Computed values

| Formula | Symmetry | Case | Theory | Remark | Result | observed |
|---|---|---|---|---|---|---|
| tetragonal europium orthovanadate | I4$_1$/amd, #141 | - | AM05 | - | calculated bandgap 0.00 eV | - |
| L21 Cu$_2$MnIn | - | - | SCAN | - | formation enthalpy -0.05 eV atom⁻¹ | - |
| K$_2$Ce(PO$_4$)$_2$ | I4$_1$/amd, #141 | r²SCAN-relaxed geometry | r²SCAN with independent particles and HSE06's gap, where absorption reaches 1 per μm | - | calculated optical (excitonic) gap 3.18 eV | K2Ce(PO4)2 (P21/c): band gap 2.46 eV (optical absorption) |
| AlVTe$_2$O$_8$ | P2$_1$/c, #14 | structure relaxed with r2SCAN+rVV10 | CAM-B3LYP | - | calculated smallest direct band-gap energy E$_g$,dir 6.97 eV | band gap 2.9 eV (UV-vis diffuse reflectance) |
| α-chromium | - | - | PBE+D3 | - | elastic stiffness coefficient c$_{33}$ 487 GPa; elastic stiffness coefficient c$_{44}$ 107 GPa; elastic stiffness coefficient c$_{66}$ 107 GPa | C44 100 GPa (bcc, single crystal, 300 K, adiabatic) |
| rhodium triantimonide (RhSb$_3$) | Im-3, #204 | - | HSE06+D3 | - | calculated bandgap 0.27 eV | - |
| Mn$_2$ZnAs$_2$ | P-3m1, #164 | - | PBE+D3 | in its own antiferromagnetic order | net spin moment 0.00 μ_B/atom | - |
| paraelectric SbSI | Pnma | - | r²SCAN+rVV10 | of the electrons alone, at long wavelengths | refractive index (RI) 3.02; optical birefringence 0.940 | SbSI (phase not stated): refractive index 3.8 (single crystal, greatest principal value, typical value) |
| zinc-blende CdTe | F-43m | - | PBEsol | - | calculated smallest direct band-gap energy E$_g$,dir 0.65 eV | band gap 1.45 eV (bulk) |
| Mn$_3$Al$_2$Si$_3$O$_{12}$ | Ia-3d, #230 | - | r²SCAN+D3 | D3 may have made this false | formation enthalpy -2.85 eV atom⁻¹ | formation enthalpy -5686.9 kJ/mol (spessartine, 298 K) |
| PbVO$_2$(SeO$_3$)F | Pbca, #61 | - | B3LYP | - | atomic volume 15.5 Å3/atom | volume 14.46 Å³/atom (293 K, diffraction) |
| half-Heusler ZrCoSb | F-43m | - | r²SCAN+rVV10 | - | bulk modulus K 150 GPa | bulk modulus 135 GPa |
| HoIr2 | Fd-3m | - | PBE | - | atomic volume 18.0 Å3/atom | volume 17.51 Å³/atom (diffraction) |
| TmFeO3 | Pnma | - | r²SCAN+D3 | 4f moments left out | spin moment per Fe atom 3.79 μ_B | - |
| iridarsenite (IrAs2) | P21/c | on the r2SCAN structure | an optimally tuned hybrid with spin-orbit coupling | - | calculated bandgap 1.14 eV | optical gap 1.0 eV (300 K, direct, approximate) |
| L12 Fe$_3$Pt | Pm-3m, #221 | - | LDA | - | formation enthalpy 0.06 eV atom⁻¹ | - |
| chalcopyrite cadmium tin arsenide | I-42d, #122 | - | rev-vdW-DF2 | - | P-wave velocity 3.81 km s⁻¹; transverse sound velocity 2.02 km s⁻¹; Θ$_D$ 218 K | transverse speed of sound 2.06 km/s, Debye temperature 223 K (from elastic constants) |
| CsDyZnTe$_3$ | Cmcm, #63 | - | AM05 | - | formation enthalpy -1.07 eV atom⁻¹ | - |
| CsSnI3 | Pnma | - | optB88-vdW | it relaxed far from the starting structure | atomic volume 46.1 Å3/atom | volume 43.59 Å³/atom (300 K, diffraction) |
| Ca5(BO3)3F | Cm | - | vdW-DF3-opt2 | - | lattice constant a 8.114 Å; b 16.041 Å; c-axis lattice parameter 3.518 Å; angle β between lattice vectors a and c 100.62 degrees | a = 8.129, b = 16.051, c = 3.539 Å (diffraction structure determination, on the paper's own axes) |
| Ba$_2$GaSe$_4$ | P2$_1$/c, #14 | - | PBE0 | - | formation enthalpy -1.65 eV atom⁻¹ | - |
| manganese bismuth telluride (Bi$_2$MnTe$_4$) | R-3m, #166 | - | HSEsol | - | spin moment per Mn atom 4.56 μ_B | ordered moment 4.04 μB (for Mn, 10 K, neutron powder diffraction) |
| Ba$_8$Sn$_4$S$_{15}$ | Pca2$_1$, #29 | - | revPBE | - | atomic volume 31.3 Å3/atom | - |
| Li$_2$MoO$_3$(TeO$_3$) | P2$_1$/c, #14 | - | AM05 | - | calculated bandgap 2.94 eV | - |